Simulation summary

amorphous HfO2 with an AlSr metal gate; r²SCAN with HSE06 band edges (remark: a learned potential made the glass; doubtful); Schottky barrier to the valence band 4.57 eV
hexagonal Be(0001) grown on cubic MgAl2O4(111), coincidence cell 2; r²SCAN+rVV10 (remark: this method failed a lab check: work of separation); interface separation energy 2.29 J m⁻²
monoclinic MoTe2(001) contact to cubic CaSe(100); r²SCAN+rVV10 with HSE06 band edges (remark: this method failed a lab check: a barrier's change between two metals on one substrate); Schottky barrier to the conduction band 2.34 eV; Schottky barrier to the valence band 0.509 eV
tetragonal YSi2(001) contact to cubic GaAs(100); r²SCAN+rVV10 with HSE06 band edges (remark: this method failed a lab check: a barrier's change between two metals on one substrate); Schottky barrier to the conduction band 0.641 eV; Schottky barrier to the valence band 0.665 eV
RhGe on CdSe(10-10); r²SCAN; energy per unit interface area 1.17 J m⁻²
hexagonal InN(10-10)/antiferroelectric PbZrO3(011) heterostructure, coincidence cell 3; r²SCAN+rVV10 with HSE06 band edges; hole barrier from InN into PbZrO3 0.425 eV; electron barrier from PbZrO3 into InN -2.42 eV
hexagonal close-packed Os(0001) grown on cubic Ge(111), coincidence cell 2; r²SCAN+rVV10 (remark: this method failed a lab check: work of separation); interface separation energy 2.82 J m⁻²
GaAs0.5625P0.4375/In0.5Ga0.5P on GaAs(001); HSE06+SOC; electron barrier from GaAs0.5625P0.4375 into In0.5Ga0.5P -0.0683 eV; hole barrier from GaAs0.5625P0.4375 into In0.5Ga0.5P 0.337 eV; calculated band gap Eg of GaAs0.5625P0.4375 1.67 eV; calculated band gap Eg of In0.5Ga0.5P 1.94 eV
face-centered cubic Pt(100) contact to B1 MgO(100); r²SCAN+rVV10 with HSE06 band edges (remark: this method failed a lab check: a barrier's change between two metals on one substrate); Schottky barrier to the conduction band 4.30 eV; Schottky barrier to the valence band 2.39 eV
BeGeN2 (Pmc2_1, No. 26); TASK; calculated electronic band gap 4.47 eV; vs lab value: band gap 4.9 eV (powder, diffuse reflectance)
film of amorphous TiO2 on GaN; r²SCAN (remark: a learned potential made the glass); mass density of the insulator 3.38 g/cm³; electronic dielectric constant of the gate insulator 4.89
orthorhombic OsP2(101)/orthorhombic RuP2(101) heterostructure; r²SCAN+rVV10 with HSE06 band edges; hole barrier from OsP2 into RuP2 -0.0802 eV; electron barrier from RuP2 into OsP2 0.251 eV